Calculated properties

Be2ZnCl6 (space group C2/c)
functional: r²SCAN
volume: 22.8 Å³ per atom

Ca4SbNSe (space group Cmcm)
functional: r²SCAN+rVV10
volume: 24.4 Å³ per atom

C12H8O2 (space group P21/c)
functional: r²SCAN+rVV10
volume: 9.2 Å³ per atom
measured: volume = 9.69 Å³/atom (100 K, diffraction)

La12Mn5C15 (space group P-62m)
functional: r²SCAN
volume: 17.8 Å³ per atom

PaLiKSe3 (space group P21/m)
functional: r²SCAN+rVV10
volume: 28.7 Å³ per atom

PuY2K3Se6 (space group C2/m)
functional: r²SCAN+rVV10
volume: 29.1 Å³ per atom

SrLaNi2Sn4 (space group Amm2)
functional: r²SCAN
volume: 23.9 Å³ per atom

Sc2Mo4Ga3C3 (space group C2/c)
functional: r²SCAN
volume: 14.0 Å³ per atom

InCdTlBr4 (space group P21/m)
functional: r²SCAN+rVV10
volume: 33.5 Å³ per atom

NiLaO3 (space group Pnma)
functional: r²SCAN+U
volume: 11.4 Å³ per atom
measured: NiLaO3 (R-3c): volume = 11.25 Å³/atom (diffraction)

In5AgCa (space group P4/mmm)
functional: r²SCAN
volume: 25.1 Å³ per atom

SnZrMg14 (space group P-6m2)
functional: r²SCAN
volume: 22.4 Å³ per atom

Ba7Pd5 (space group C2/m)
functional: r²SCAN
volume: 36.8 Å³ per atom

GaRhV (space group P-62m)
functional: r²SCAN
volume: 13.9 Å³ per atom

Pd2IrMg6 (space group P-3m1)
functional: r²SCAN
volume: 17.1 Å³ per atom

Mg2K2TeO6 (space group C2/m)
functional: r²SCAN
volume: 13.8 Å³ per atom

Zn2Au3Cu2 (space group C2/m)
functional: r²SCAN
volume: 15.2 Å³ per atom

ZnNi6Y12 (space group Im-3)
functional: r²SCAN
volume: 23.9 Å³ per atom

TlCuZrTe3 (space group P21/m)
functional: r²SCAN+rVV10
volume: 28.9 Å³ per atom

Er2CeNa3S6 (space group C2/m)
functional: r²SCAN
volume: 23.0 Å³ per atom

MgZrS3O12 (space group R3c)
functional: r²SCAN
volume: 14.6 Å³ per atom

Cr2Te2BrCl (space group Pmm2)
functional: r²SCAN+rVV10
volume: 25.4 Å³ per atom

InPd2Si (space group Pmmn)
functional: r²SCAN
volume: 17.4 Å³ per atom

ScCdAgCl6 (space group P-31c)
functional: r²SCAN+rVV10
volume: 24.0 Å³ per atom

Ga2In3Sr3 (space group Cmcm)
functional: r²SCAN
volume: 28.8 Å³ per atom

Ni3Ir2Zn (space group P-1)
functional: r²SCAN
volume: 12.3 Å³ per atom

FeGeIrO6 (space group P-31c)
functional: r²SCAN+U
volume: 10.2 Å³ per atom

AuPd2Ni3Se8 (space group R3m)
functional: r²SCAN
volume: 19.7 Å³ per atom

In2RuNiLa6 (space group R-3)
functional: r²SCAN
volume: 31.8 Å³ per atom

VTi4S8 (space group C2/m)
functional: r²SCAN
volume: 18.2 Å³ per atom

Na2FeReO6 (space group R-3)
functional: r²SCAN+U
volume: 11.1 Å³ per atom

CrNiRb2S4 (space group Fddd)
functional: r²SCAN+rVV10
volume: 24.7 Å³ per atom